DFT results

crystal & symmetry & case & method & remark & result & expt. \\
\hline
K2HgSiTe4 & I-42m & [001] axis strained uniaxially by -0.75% & hybrid DFT (HSE06) & - & unit-cell parameter a 8.675 Å; c 7.217 Å; density 4.997 g cm⁻³; average nearest-neighbor distance 2.843 Å; distance from potassium to the closest atom in its first coordination shell 3.598 Å; maximum distance from K to its first-shell neighbors 3.843 Å & - \\
MgHf2Ni4Al & P-3m1 & - & DFT (r2SCAN) & - & unit-cell parameter a 4.108 Å; c 7.950 Å; density 9.189 g cm⁻³; average nearest-neighbor distance 2.516 Å; distance from nickel to the closest atom in its first coordination shell 2.469 Å; maximum distance from Ni to its first-shell neighbors 2.789 Å & - \\
Cs3Rb2CuBiSb & R3m & at 4 GPa & hybrid DFT (HSE06) & - & unit-cell parameter a 6.018 Å; c 27.75 Å; density 5.517 g cm⁻³; average nearest-neighbor distance 3.166 Å; distance from bismuth to the closest atom in its first coordination shell 2.527 Å; maximum distance from Bi to its first-shell neighbors 2.527 Å & - \\
BaLuP2O8 & P-3m1 & -1% biaxial strain in the (0001) plane & DFT (r2SCAN) & - & unit-cell parameter a 5.303 Å; c 7.635 Å; density 4.485 g cm⁻³; average nearest-neighbor distance 1.696 Å; distance from lutetium to the closest atom in its first coordination shell 2.168 Å; maximum distance from Lu to its first-shell neighbors 2.168 Å & - \\
BaGeAs2O8 & C2/m & -0.8% biaxial strain parallel to (001) & DFT (r2SCAN) & - & unit-cell parameter a 8.041 Å; b-axis length 5.295 Å; c 7.848 Å; density 4.868 g cm⁻³; average nearest-neighbor distance 1.792 Å; distance from arsenic to the closest atom in its first coordination shell 1.670 Å & - \\
Ag2Li2TiS4 & I-42m & [001] axis strained uniaxially by -2% & hybrid DFT (HSE06) & - & unit-cell parameter a 5.958 Å; c 10.72 Å; density 3.539 g cm⁻³; average nearest-neighbor distance 2.370 Å; distance from titanium to the closest atom in its first coordination shell 2.254 Å; maximum distance from Ti to its first-shell neighbors 2.254 Å & - \\
Hf2Zr2S5Te3 & Pm & [001] axis strained uniaxially by -1.2% & r2SCAN+D3(BJ) & - & unit-cell parameter a 6.488 Å; b-axis length 3.725 Å; c 12.87 Å; density 5.800 g cm⁻³; average nearest-neighbor distance 2.621 Å; distance from hafnium to the closest atom in its first coordination shell 2.513 Å & - \\
WNb3S7Te & Pm & +2.4% biaxial strain parallel to (001) & r2SCAN+rVV10 & - & unit-cell parameter a 5.928 Å; b-axis length 3.425 Å; c 12.50 Å; density 5.328 g cm⁻³; average nearest-neighbor distance 2.486 Å; distance from tungsten to the closest atom in its first coordination shell 2.408 Å & - \\
MgPd5Al4 & P4/mmm & - & DFT (r2SCAN) & - & unit-cell parameter a 3.058 Å; c 15.57 Å; density 7.579 g cm⁻³; average nearest-neighbor distance 2.634 Å; distance from magnesium to the closest atom in its first coordination shell 2.798 Å; maximum distance from Mg to its first-shell neighbors 3.207 Å & - \\
Sr5V5O14 & P-3m1 & - & PBE+U & - & unit-cell parameter a 5.744 Å; c 11.73 Å & - \\
Ba2InP2 & Cmc2_1 & - & DFT (r2SCAN) & - & unit-cell parameter a 4.332 Å; b-axis length 16.54 Å; c 9.051 Å; density 4.624 g cm⁻³; average nearest-neighbor distance 2.865 Å & - \\
BaCdBiF & P4/nmm & - & DFT (PBEsol) & - & unit-cell parameter a 4.633 Å; c 9.692 Å; density 7.626 g cm⁻³; average nearest-neighbor distance 2.828 Å & - \\
Pd5SnPb & P4/mmm & +0.5% uniaxial strain along [001] & DFT (r2SCAN) & - & unit-cell parameter a 4.042 Å; c 7.689 Å; density 11.34 g cm⁻³; average nearest-neighbor distance 2.784 Å; distance from lead to the closest atom in its first coordination shell 2.776 Å; maximum distance from Pb to its first-shell neighbors 2.776 Å & - \\
Ba2MgS2Br2 & I4/mmm & +3.6% biaxial strain parallel to (001) & hybrid DFT (HSE06) & - & unit-cell parameter a 5.141 Å; c 16.29 Å; density 4.033 g cm⁻³; average nearest-neighbor distance 2.853 Å; distance from magnesium to the closest atom in its first coordination shell 2.570 Å; maximum distance from Mg to its first-shell neighbors 2.570 Å & - \\
Cu2Al5 & R-3m & -0.8% biaxial strain parallel to (0001) & DFT (r2SCAN) & - & unit-cell parameter a 2.755 Å; c 45.63 Å; density 4.352 g cm⁻³; average nearest-neighbor distance 2.633 Å; distance from copper to the closest atom in its first coordination shell 2.582 Å; maximum distance from Cu to its first-shell neighbors 2.755 Å & - \\
CH4N2S & P21212 & at 0.5 GPa & r2SCAN+D3(BJ) & doubtful & unit-cell parameter a 3.867 Å & - \\
Y2Ga2Ge2N & I4/mmm & - & DFT (r2SCAN) & - & unit-cell parameter a 4.267 Å; c 14.46 Å; density 6.013 g cm⁻³; average nearest-neighbor distance 2.383 Å & - \\
Y9Al3SO2 & P-3m1 & [0001] axis strained uniaxially by +0.75% & DFT (r2SCAN) & - & unit-cell parameter a 6.845 Å; c 8.466 Å; density 4.569 g cm⁻³; average nearest-neighbor distance 2.591 Å; distance from aluminum to the closest atom in its first coordination shell 3.416 Å; maximum distance from Al to its first-shell neighbors 3.481 Å & - \\
wurtzite GaAs & P6_3mc & - & hybrid DFT (HSE06) & - & unit-cell parameter a 4.002 Å; c 6.593 Å; density 5.254 g cm⁻³; average nearest-neighbor distance 2.455 Å; distance from gallium to the closest atom in its first coordination shell 2.455 Å; maximum distance from Ga to its first-shell neighbors 2.467 Å & a = 3.989, c = 6.564 Å (powder); GaAs (cubic, F-43m): density 5307 kg/m³ (single crystal) \\
BaAg2GeSSe3 & Cm & -0.75% uniaxial strain along [100] & hybrid DFT (HSE06) & - & unit-cell parameter a 8.367 Å; b-axis length 10.06 Å; c 6.482 Å; density 5.496 g cm⁻³; average nearest-neighbor distance 2.510 Å; distance from germanium to the closest atom in its first coordination shell 2.213 Å & - \\
C5H6N2O4 & P-1 & at 6 GPa & HSE06+D3 & - & unit-cell parameter a 3.262 Å; b-axis length 9.413 Å; c 9.573 Å; density 2.015 g cm⁻³; average nearest-neighbor distance 1.102 Å; distance from carbon to the closest atom in its first coordination shell 1.069 Å & - \\
Zr3Ti3N & P1 & at 1.5 GPa & DFT (r2SCAN) & - & unit-cell parameter a 4.922 Å; b-axis length 5.213 Å; c 5.489 Å; density 5.728 g cm⁻³; average nearest-neighbor distance 2.145 Å; distance from zirconium to the closest atom in its first coordination shell 2.214 Å & - \\
Y4Co2Sn5 & C2/m & - & DFT (r2SCAN) & - & unit-cell parameter a 13.81 Å; b-axis length 4.424 Å; c 10.57 Å; density 6.950 g cm⁻³; average nearest-neighbor distance 2.749 Å; conventional-cell β 127.9 degrees & - \\
MgZn3Hg2Te6 & C2 & - & hybrid DFT (HSE06) & - & unit-cell parameter a 6.304 Å; b-axis length 19.10 Å; c 6.325 Å; density 6.049 g cm⁻³; average nearest-neighbor distance 2.706 Å; conventional-cell β 90.02 degrees & - \\
CaCu2S2 & P-3m1 & - & hybrid DFT (HSE06) & - & unit-cell parameter a 3.933 Å; c 6.520 Å; density 4.397 g cm⁻³; average nearest-neighbor distance 2.484 Å & a = 3.94, c = 6.523 Å (single crystal, single-crystal X-ray diffraction) \\
Cs2CaZn2S4 & C2/m & [010] axis strained uniaxially by +1% & hybrid DFT (HSE06) & - & unit-cell parameter a 15.57 Å; b-axis length 4.102 Å; c 8.076 Å; density 3.835 g cm⁻³; average nearest-neighbor distance 2.654 Å; distance from zinc to the closest atom in its first coordination shell 2.285 Å & - \\
Pb4CdS3Se2 & I4/mmm & [001] axis strained uniaxially by -2.4% & hybrid DFT (HSE06) & - & unit-cell parameter a 4.275 Å; c 28.93 Å; density 7.509 g cm⁻³; average nearest-neighbor distance 2.732 Å; distance from selenium to the closest atom in its first coordination shell 2.656 Å; maximum distance from Se to its first-shell neighbors 3.179 Å & - \\
TiW2NiSi4 & Pm & [010] axis strained uniaxially by +1.2% & DFT (r2SCAN) & - & unit-cell parameter a 4.772 Å; b-axis length 4.063 Å; c 5.737 Å; density 8.906 g cm⁻³; average nearest-neighbor distance 2.399 Å; distance from titanium to the closest atom in its first coordination shell 2.539 Å & - \\
Nb5W4 & I4/mmm & - & DFT (r2SCAN) & - & unit-cell parameter a 9.731 Å; c 3.224 Å; density 13.05 g cm⁻³; average nearest-neighbor distance 2.773 Å & - \\
Mo2ReS4Se2 & Cm & - & r2SCAN+D3(BJ) & - & unit-cell parameter a 12.59 Å; b-axis length 3.238 Å; c 9.670 Å; density 6.526 g cm⁻³; average nearest-neighbor distance 2.414 Å; conventional-cell β 121.0 degrees & - \\
Zr3Co2Cu & Cmmm & - & DFT (r2SCAN) & - & unit-cell parameter a 4.525 Å; b-axis length 13.51 Å; c 3.195 Å; density 7.737 g cm⁻³; average nearest-neighbor distance 2.731 Å & - \\
Sr2Ti2Sb2OF2 & I4/mmm & +2.25% biaxial strain parallel to (001) & DFT (r2SCAN) & - & unit-cell parameter a 4.191 Å; c 20.56 Å; density 5.229 g cm⁻³; average nearest-neighbor distance 2.448 Å; distance from strontium to the closest atom in its first coordination shell 2.495 Å; maximum distance from Sr to its first-shell neighbors 2.495 Å & unstrained Sr2Ti2Sb2OF2 (I4/mmm): a = 4.109 Å \\